## ScFeCo₂Sb₂ in No. 31
r2SCAN results
lowest zone-center optical phonon frequency (negative if imaginary): 90.61 1/cm

## Y₂CS in No. 194, Si incorporated on the C sublattice, 1 out of 8
HSE06 results
calculated maximum gap around the Fermi energy: 0.227 eV
calculated E_LUMO − E_HOMO: 0.227 eV

## Sc2Te3 in Immm, (010) surface, 14.4 Å film
r2SCAN results
calculated band gap: 0.73 eV

## MnCu2TeO6 in R3, neutral Cu vacancy (3-fold site), 40-atom cell, from the pure elements
r2SCAN results
remark: doubtful: it includes the strain energy of another functional's geometry
E_form: -1.20 eV

## Ca₃Mg₂Cu₂As₄ in No. 164, Ag incorporated on the Cu sublattice, 1 out of 6
HSE06 results
calculated maximum gap around the Fermi energy: 0.905 eV
calculated E_LUMO − E_HOMO: 0.905 eV

## MoNiP in No. 62
r2SCAN results
lattice constant a: 5.752 Å
b: 3.627 Å
unit cell dimension c: 6.987 Å
ρ_calc: 8.458 g cm⁻³
mean nearest-neighbour distance: 2.290 Å
minimum interatomic distance: 2.221 Å
measured: MoNiP (ordered Fe2P (C22) type, P-62m): density = 8.26 g/cm³ (measured density)

## NaAcPo₂ (11-20) surface in No. 166, d_slab = 7.2 Å
r2SCAN results
γ_surf: 0.60 J/m^2

## Cr₂Rh in No. 227, Co incorporated on the Rh sublattice, 1 out of 8
PBEsol results
mean density of states in a window of roughly ±0.4 eV centred on EF: 0.911 states/eV per atom

## LaAu3As2 in P-1, Lu substituting for La, 1 in 4
BEEF-vdW results
mean density of states in a window of roughly ±0.4 eV centred on EF: 0.214 states/eV per atom

## RuCo₄Si₅ (110) surface in No. 123, d_slab = 8.0 Å
PBEsol results
γ_surf: 1.20 J/m^2

## Sc₄TiIr₅ in No. 123
HSE06 results
remark: doubtful: it includes the strain energy of another functional's geometry
heat of formation: -1.17 eV/atom

## Sn3Cd2S5 in C2/m
r2SCAN results
average volume per atom: 23.0 Å3/atom

## Ga3Al2P2Sb3 in Cm
PET-OMat-S (machine-learned potential) results
compression modulus: 56 GPa

## Zr₂IrPt₃Si₄ in No. 115, neutral antisite Pt on the Ir sublattice, 40-atom host supercell
r2SCAN+D3(BJ) results
mean density of states in a window of roughly ±0.4 eV centred on EF: 0.233 states/eV per atom

## Sr₂AgGa in No. 123
r2SCAN results
average volume per atom: 29.6 Å3/atom

## Sc₈CAs₃S₃ in No. 166, P incorporated on the As sublattice, 1 out of 6
PBEsol results
substitution energy: -0.44 eV

## Ti₃Ta₃GeSi₂ in No. 189
HSE06 results
single-crystal elastic constant C33: 269.0 GPa
single-crystal elastic constant C44: 119.4 GPa
maximum zone-centre vibrational frequency of the computational cell: 436.9 1/cm
ν_VRH: 0.280
vL (polycrystal): 5.829 km s⁻¹
speed of sound (shear waves, polycrystal): 3.224 km s⁻¹

## Sr₂MgIn₃Al₄ in No. 115, Cd incorporated on the Al sublattice (site 1 of 3), 1 out of 16
PBEsol results
substitution energy: -0.25 eV

## RuNi₄Si₁₀ in No. 166, Ge incorporated on the Si sublattice (site 4 of 5), 10% Ge-doped
r2SCAN results
mean density of states in a window of roughly ±0.4 eV centred on EF: 0.252 states/eV per atom

## Pt₈In (001) surface in No. 139, d_slab = 7.9 Å
HSE06 results
remark: doubtful: it includes the strain energy of another functional's geometry
γ_surf: 1.85 J/m^2

## Ba3MgZn5Sb6 in P31m
HSE06 results
calculated band gap: 0.51 eV

## SrMoO₄ (strontium molybdate) in No. 63
PBEsol results
heat of formation: -2.55 eV/atom
measured: SrMoO4 (tetragonal, I41/a): formation enthalpy = -1549.3 kJ/mol (298 K)

## In₄GaAlN₆ in No. 143, neutral missing N atom (next to 1 Al and 3 In), vs. pure elements, 36 atoms/cell
r2SCAN+D3(BJ) results
remark: doubtful: it includes the strain energy of another functional's geometry
E_form: 2.52 eV

## BaAl2Ti2O8 in P-3, neutral Ti-on-Al antisite, 26-atom cell
r2SCAN+D3(BJ) results
total spin magnetic moment of the cell: 1 μB
maximum atom-resolved spin moment: 0.330 μB

## In₄AlGaP₄Sb₂ in No. 8
PBEsol results
remark: doubtful: it relaxed to a cell whose proportions differ from the given one's by over 8%
calculated band gap: 0.44 eV

## Sn2Ge2BSi7 in P1, close pair
LDA results
remark: doubtful: the reference from which the result counts may be unsound
pair binding energy (negative = bound): 0.795 eV

## ordered W₀.₇₅Mo₀.₂₅S₂ in No. 6
HSEsol results
calculated band gap: 1.47 eV
measured: W0.75Mo0.25S2 (alloy, P63/mmc): optical gap = 1.9 eV (1 layer, reflectance contrast at room temperature)

## FeCo₃B₄ in No. 36
PET-OMat-S (machine-learned potential) results
speed of sound (shear waves, polycrystal): 4.538 km s⁻¹
elastic-constant Debye temperature TD: 759.5 K

## Fe₃Pd₅ in No. 65
PET-OMat-S (machine-learned potential) results
heat of formation: -0.08 eV/atom

## Y₃PdIn₂Al₃ (10-10) surface in No. 189, d_slab = 12.3 Å
PET-OMat-S (machine-learned potential) results
γ_surf: 0.97 J/m^2

## gamma-PdCl2 in P21/c, sheet, 1 layer
rVV10 results
IP: 6.57 eV

## FeCo₃Ni₂ (100) surface in No. 12, d_slab = 10.4 Å
HSE12s results
remark: doubtful: it includes the strain energy of another functional's geometry
γ_surf: 1.35 J/m^2